jadarite LiNaHSiB3O8 by optB86b-vdW -> unit cell dimension a 6.746 Å, unit-cell edge length b 13.864 Å, lattice parameter c 7.670 Å, crystallographic angle β 124.04 °
La2Zr2O7 (space group Fd-3m) by r2SCAN+rVV10 -> unit cell dimension a 10.786 Å [measured: a = 10.807 Å (polycrystal, X-ray diffraction)]
CuSiO3·H2O dioptase by RPBE -> unit cell dimension a 14.945 Å, lattice parameter c 7.961 Å [measured: a = 14.61, c = 7.8 Å (dioptase (phenacite type))]
Nb5Si3 (space group I4/mcm) by HSE06 -> unit cell dimension a 6.560 Å, lattice parameter c 11.811 Å [measured: a = 10.026, c = 5.072 Å (β, W5Si3 type)]
wolframite-type MgMoO4 (space group P2/c) by r2SCAN+rVV10 -> unit cell dimension a 4.675 Å, unit-cell edge length b 5.676 Å, lattice parameter c 4.873 Å, crystallographic angle β 89.93 °
hexagonal Laves phase Os2Sc by HSE06 -> unit cell dimension a 5.142 Å, lattice parameter c 8.579 Å [measured: a = 5.179, c = 8.484 Å (hexagonal Laves C14, MgZn2-type, 300 K, powder XRD)]
Ta2K3AsS11 (space group Cc) by HSE06 -> unit cell dimension a 14.462 Å, unit-cell edge length b 12.919 Å, lattice parameter c 9.715 Å, crystallographic angle β 99.07 °
L12 Pt3Sc (space group Pm-3m) by PBEsol -> unit cell dimension a 3.951 Å [measured: a = 3.958 Å (ordered Cu3Au type)]
Mo3Sb7 (space group Im-3m) by vdW-DF-cx -> unit cell dimension a 9.568 Å [measured: a = 9.569 Å (cubic Ir3Ge7-type, 300 K, powder X-ray diffraction)]
thio-LISICON Li4GeS4 by optB86b-vdW -> unit cell dimension a 14.047 Å, unit-cell edge length b 7.721 Å, lattice parameter c 6.141 Å [measured: a = 14.034, b = 7.755, c = 6.15 Å (diffraction, on the paper's own axes)]
MoNa3O4Cl (space group P4/nmm) by LAK -> unit cell dimension a 7.397 Å, lattice parameter c 5.259 Å [measured: a = 7.494, c = 5.341 Å (296 K, diffraction)]
zinc-blende AlP (space group F-43m) by PBE -> unit cell dimension a 5.508 Å [measured: a = 5.464 Å (zincblende)]